Calculated properties

formula; space group; system; theory; remark; result; experimental value
GaZn5; P-6m2; -; HSE12s; -; calculated VBM–CBM gap 0.00 eV; -
BaMgGe; P4/nmm; -; PBEsol; -; ΔH_f -0.58 eV per atom; -
PbZn4SSe4; I-4m2; -; PBEsol; -; calculated direct band gap 1.252 eV; -
hexagonal zirconium monoxide; -; +0.8% [1-100] uniaxial strain; r2SCAN; -; "unit-cell edge length a 5.314 Å; c 3.186 Å; D_calc 6.889 g/cm^3; mean nearest-neighbor separation 2.185 Å; distance from oxygen to the closest atom in its first coordination shell 2.144 Å; d_max from O to its first coordination shell 2.268 Å"; -
palladium dioxide; P-3m1; -; PET-MAD-S 1.6+D3(BJ) (machine-learned potential); -; "min. optical phonon freq. at Γ (imag. as negative) 502.4 1/cm; lattice thermal conductivity at 300 K, averaged over x, y and z 135.2 W m⁻¹ K⁻¹; κ_lat ⊥ c at 300 K 200.9 W m⁻¹ K⁻¹; c-axis lattice thermal conductivity at 300 K 3.943 W m⁻¹ K⁻¹; mean κ_lat of the monoisotopic crystal at T = 300 K 161.6 W m⁻¹ K⁻¹"; -
Cd3Zn2STe4; Imm2; -; PBEsol; doubtful; static dielectric constant 11.8; -
Li2CdSiSe4; I-4; -0.8% uniaxial strain along [100]; HSE06; without LO-TO splitting; highest-frequency Γ mode without LO–TO splitting 420 1/cm; -
GaIn4P2As3; Imm2; -; SOGGA11; without LO-TO splitting; highest-frequency Γ mode without LO–TO splitting 313 1/cm; -
YCu3P; P4mm; -; r2SCAN; -; cell volume per atom 15.2 Å³ per atom; -
Pb2ZnSSe2; Imm2; -; r2SCAN; without LO-TO splitting; highest-frequency Γ mode without LO–TO splitting 282 1/cm; -
Ir4NiPd3Si4; I-42m; -; PET-OMat-S (machine-learned potential); -; ΔH_f -0.38 eV per atom; -
Sr2RuH6; Fm-3m; -; r2SCAN+D3(BJ); -; cell volume per atom 11.9 Å³ per atom; volume = 12.19 Å³/atom (diffraction)
AlB2-type scandium diboride; -; +1.6% biaxial strain in (0001), no Poisson relaxation; LDA; without LO-TO splitting; highest-frequency Γ mode without LO–TO splitting 736 1/cm; -
lithium azide; R-3m; -; PET-OMat-S (machine-learned potential); doubtful: the cell is unstable against strain in DFT; bulk elastic modulus 33 GPa; LiN3 (C2/m): bulk modulus = 19.1 GPa (equation of state)
Rb2LiYBr6 elpasolite; Fm-3m; -; mBEEF; -; cell volume per atom 33.6 Å³ per atom; -
CaTaVO6; Cm; -; r2SCAN; doubtful: the cell and its end members may not have kept one structure; ΔE_mix vs. C2/m CaV2O6 and C2/m CaTa2O6 15.15 meV/atom; -
ScLa; P4/nmm; -; LDA; doubtful; mean carrier speed at the Fermi energy 2.143 10⁵ m/s; -
CdTiTeO6; P312; using the MgTiTeO6 cell parameters; r2SCAN; without LO-TO splitting; highest-frequency Γ mode without LO–TO splitting 749 1/cm; -
Si2Br; R-3m; using the Si2Cl cell parameters; rev-vdW-DF2; -; calculated VBM–CBM gap 0.92 eV; -
LaRu2P2; Fmmm; -; PBEsol; doubtful: it relaxed to a cell whose proportions differ from the given one's by over 8%; "DOS near E_F (about ±0.4 eV) 0.507 states/eV per atom; frequency of the highest optical mode at Γ in the computed cell 392.4 1/cm"; -
Ti3GeO8; C2/m; -; revTPSS; -; calculated direct band gap 1.566 eV; -
aluminum nitride; -; +2.25% shear deformation between [0001] and [1-100]; r2SCAN+rVV10; -; "elastic strain energy 2.022 meV/atom; shear component of the stress tensor 2.785 GPa"; -
Zn3ScAlS6; R3m; -; PET-OMAD-S+D3(BJ) (machine-learned potential); -; min. optical phonon freq. at Γ (imag. as negative) 39.54 1/cm; -
Sc3CoIn2; P4/mmm; +1.2% isotropic strain within the (110) plane; PBEsol; without LO-TO splitting; highest-frequency Γ mode without LO–TO splitting 264 1/cm; -